Crystal & Space group & System & experiment & Functional & Remark & Result \\
\hline
GeH$_{4}$ & C2/c & pressurized to 2 GPa & - & GW (G₀W₀@HSE06) & - & theoretical smallest valence-to-conduction band gap at the same k-point 8.760 eV \\
wolframite-type MgWO$_{4}$ & P2/c & uniaxial [010] strain of -1.5% & - & GGA-PBEsol & doubtful & harmonic average of the effective mass of holes over crystal directions 3.052 mₑ \\
TiCu5 & F-43m & - & - & EAM (force field) & - & aggregate compressional wave velocity V$_{P}$ 4.704 km/s; speed of sound (shear waves, polycrystal) 2.495 km/s; elastic Debye temperature θ$_{D}$ 351.9 K \\
RhTeCl & C2/m & +3.6% shear strain between [001] and [010] & - & rev-vdW-DF2 & - & harmonic average of the effective mass of holes over crystal directions 1.021 mₑ; strain-induced change in total energy 2.848 meV/atom; shear stress τ 1.101 GPa \\
Mg$_{3}$Cu$_{3}$Sb$_{4}$ & P$\bar{4}$3m & - & - & PET-OMat-S (machine-learned potential) & - & aggregate compressional wave velocity V$_{P}$ 3.476 km/s; speed of sound (shear waves, polycrystal) 1.224 km/s; elastic Debye temperature θ$_{D}$ 142.1 K \\
MnAu$_{5}$ & Pmmn & biaxially strained by -2.4% in the (100) plane & - & GGA-PBEsol & - & mean density of states in a window of roughly ±0.4 eV centred on E$_{F}$ 0.388 states/eV per atom; spin polarisation of the electronic states near the Fermi level -28.36 %; maximum local spin moment 3.953 μB; avg. in-plane stress (+ = tension) -1.586 GPa \\
Ti2CoRuGe2 & Pmc21 & - & - & LDA & - & mean density of states in a window of roughly ±0.4 eV centred on E$_{F}$ 0.715 states/eV per atom \\
Re$_4$S$_5$Se$_2$Te & P3m1 & - & - & rev-vdW-DF2 & - & volume per atom 19.1 A^3/atom \\
PbGe$_{11}$Si$_{2}$ & R3m & - & - & GGA-PBEsol & - & E$_{form}$ 0.08 eV/atom \\
SnSTe & Cm & - & - & HSE & - & mean density of states in a window of roughly ±0.4 eV centred on E$_{F}$ 0.173 states/eV per atom \\
double perovskite LiLa$_{2}$RuO$_{6}$ & - & uniaxial [100] strain of -2% & unstrained LiLa2RuO6 (P21/c): volume 12.20 Å³/atom (diffraction) & r²SCAN & - & volume per atom 12.2 A^3/atom \\
Y$_{5}$As & R$\bar{3}$m & - & - & SevenNet-l3i5 (machine-learned potential) & without LO-TO splitting & top zone-centre optical mode 211 cm^-1 \\